When C8H8INO4S (space group #2) is calculated with r²SCAN+rVV10, the volume is 11.1 Å³ per atom. When C8H8INO4S (P-1) is measured, the volume is 11.80 Å³/atom (296 K, diffraction). We ran DFT (r2SCAN) on Au4Sn2Sb (space group #11) and found that its volume is 21.9 Å³ per atom. When CeGdSi2Br2 (space group #156) is calculated with r²SCAN+rVV10, the volume is 25.7 Å³ per atom. When Ca9In4 (space group #87) is calculated with DFT (r2SCAN), the volume is 33.1 Å³ per atom. When Hf2Ni2InSb (space group Pm) is calculated with DFT (r2SCAN), the volume is 18.7 Å³ per atom. When Pd6Ga (space group #166) is calculated with DFT (r2SCAN), the volume is 14.9 Å³ per atom. We ran r²SCAN+rVV10 on K2HgSnPo4 (space group #121) and found that its volume is 35.8 Å³ per atom. We ran DFT (r2SCAN) on PrBiCu2O2Se2 (space group #99) and found that its volume is 17.6 Å³ per atom. We ran DFT (r2SCAN) on Al2Am2SiO7 (space group #4) and found that its volume is 13.6 Å³ per atom. When NaLiRuCl6 (space group #163) is calculated with DFT (r2SCAN), the volume is 23.0 Å³ per atom. We ran DFT (r2SCAN) on Sc2TiPt9 (space group #123) and found that its volume is 15.5 Å³ per atom. We ran DFT (r2SCAN) on Sr2PtAgSn2 (space group #26) and found that its volume is 25.7 Å³ per atom.